DFT results

Calculations on Ge2 Mn1 Na2 Se6 in I4/mcm with vdW-DF-cx (remark: in its own antiferromagnetic order) yield a magnetic moment of 0.00 μB per atom. With vdW-DF3-opt2, we obtain for α-WB an isotropic shear modulus of 204 GPa, an isotropic Young's modulus of 514 GPa, an isotropic Poisson's ratio of 0.257, an elastic constant C11 of 567 GPa, an elastic constant C12 of 244 GPa and an elastic constant C13 of 239 GPa. When WB (β, orthorhombic Bf CrB-type, Cmcm) is measured, the Young's modulus is 608 GPa. With rev-vdW-DF2, we obtain for 3C-SiC in F-43m (remark: without LO-TO splitting) a highest zone-center phonon of 779 cm⁻¹. Experiment gives it a highest zone-centre phonon of 797.5 cm⁻¹ (3C (zinc blende), 292 K, FTIR reflectance). Calculations on Ta₄AlC₃ MAX phase with MS2 yield a lattice constant a of 3.074 Å and a lattice constant c of 24.555 Å. When it is measured, a = 3.1, c = 24.1 Å (α).